Computed values

DFT-PBEsol gives Hg3S2Se (No. 44) (remark: without LO-TO splitting) an ω_max(Γ) of 272 cm⁻¹.
PBEsol+DMFT predicts that Sc2NiSb (Amm2) has a maximum PM-phase persistent d-shell moment of 0.046 Bohr magnetons, a largest unscreened (instantaneous) d-shell local moment of 1.010 Bohr magnetons and a quasiparticle mass renormalization of 1.079.
MACE-MPA-0 (machine-learned potential) gives Sn11C (No. 156) a lowest zone-centre optic mode frequency (negative when imaginary) of 17.63 cm⁻¹.
PET-OMat-S (machine-learned potential) predicts that TaNi2Si2 (No. 139) has an elastic stiffness coefficient c44 of 87.74 GPa, a Hill-averaged Poisson ratio of 0.345, a longitudinal sound velocity vl (polycrystalline) of 5.629 km/s, a transverse elastic wave velocity in the polycrystal of 2.735 km/s and a Debye temperature from elastic constants of 390.3 K.
DFT-PBEsol predicts that BaIr2As2 (No. 139) has a bulk modulus B0 of 96 GPa.
hybrid DFT (HSE06) gives cubic antiperovskite Ca3GeO (Pm-3m) (at 2 GPa) a calculated band gap of 0.5 eV. In experiments on Ca3GeO (Imma) at ambient pressure, the band gap is 0.8 eV (powder, diffuse reflectance).
MACE-MPA-0 (machine-learned potential) gives Zr4AuCu (No. 65) a cell volume per atom of 20 Å³/atom.
DFT (r2SCAN) gives K3BrCl2F6 (No. 12) a GH of 4.98 GPa, a Young's modulus (Voigt–Reuss–Hill average) of 13.51 GPa, a Γ-point frequency of the computational cell's topmost phonon branch of 463.1 cm⁻¹, an alloy formation enthalpy from the C2/m parent compounds KClF2 and KBrF2 of 1.305 meV atom⁻¹, a Hill-averaged Poisson ratio of 0.356 and a longitudinal sound velocity vl (polycrystalline) of 3.026 km/s.
DFT (r2SCAN) predicts that VPt4 (No. 87) has an E_f of -0.4 eV/atom.
MACE-MPA-0 (machine-learned potential) gives InGa6P7 (No. 160) (-1% biaxial strain in the (0001) plane) a strain energy Es of 2.154 meV atom⁻¹ and an average in-plane stress (tensile positive) of -1.610 GPa.
DFT-PBEsol gives Au2Al2Se3Te (C2) (at 2 GPa) (remark: doubtful: it relaxed to a cell whose proportions differ from the given one's by over 8%) a static dielectric constant of 16.
hybrid DFT (HSE06) predicts that Nb3Cu (No. 223) (remark: doubtful: it includes the strain energy of another functional's geometry) has an E_f of 0.1 eV/atom.
PET-OMAD-S (machine-learned potential) predicts that NbW3 (No. 71) has a bulk modulus B0 of 257 GPa.
PBEsol+DMFT predicts that Li3RhO4 (Cmmm) (+2% biaxial strain in the (010) plane) has a calculated band gap of 0.0 eV.
DFT-PBEsol gives SnZrSi2O7 (No. 5) an E_f of -2.7 eV/atom.
TPSSh predicts that Li2PtH6 (lithium hexahydridoplatinate(IV)) (No. 225) has a calculated minimum vertical band gap of 5.483 eV.
TASK predicts that Sc2TiGeC (No. 123) has a density of states within about 0.2 eV of the Fermi energy of 0.614 states/eV per atom.
hybrid DFT (HSE06) gives Ti3AlC (Pm-3m) (+2.25% uniaxial strain along [110]) (remark: without LO-TO splitting) an ω_max(Γ) of 725 cm⁻¹.
PET-OMat-S (machine-learned potential) predicts that GaAl6Sb3As4 (No. 12) has a lowest zone-centre optic mode frequency (negative when imaginary) of 33.64 cm⁻¹.
DFT (LDA) gives HfZrS3Te (No. 8) (remark: doubtful: it includes the strain energy of another functional's geometry) an E_f of -1.5 eV/atom.
DFT (LDA) predicts that Ti3SiC (No. 221) has a calculated band gap of 0.0 eV.
r2SCAN+SOC predicts that MgY2Ag (No. 225) has a calculated band gap of 0.0 eV.
DFT (r2SCAN) gives Al2STe2 (Imm2) a Γ-point frequency of the computational cell's topmost phonon branch of 472.8 cm⁻¹.
DFT (r2SCAN) predicts that CsRb3As4H4 (No. 1) has an E_f of -0.4 eV/atom.
DFT-PBEsol gives NaAlO2 (sodium metaaluminate) (No. 122) a calculated band gap of 4.1 eV.
rev-vdW-DF2 gives HfWS2Te2 (No. 187) an E_f of -0.8 eV/atom.
PET-MAD-S 1.6 (machine-learned potential) gives Ca2Ag8ZnHg (No. 187) (remark: without LO-TO splitting) an ω_max(Γ) of 223 cm⁻¹.
DFT (r2SCAN) predicts that RhIn2 (No. 36) has a longest In bond length in the first coordination shell of 2.722 Å.
PET-OMat-S (machine-learned potential) predicts that YOs2P2 (No. 139) has a bulk modulus B0 of 169 GPa.
DFT-PBEsol gives CsKRb2Li4Te4 (I4mm) (-1.5% biaxial strain in the (001) plane) a strain energy Es of 1.519 meV atom⁻¹ and an average in-plane stress (tensile positive) of -0.521 GPa.
DFT-PBEsol predicts that NbW2Mo9 (Immm) has a bulk modulus B0 of 279 GPa.
DFT (r2SCAN) predicts that AgAl4 (No. 166) (on the lattice of CoAl4) has a calculated band gap of 0.0 eV.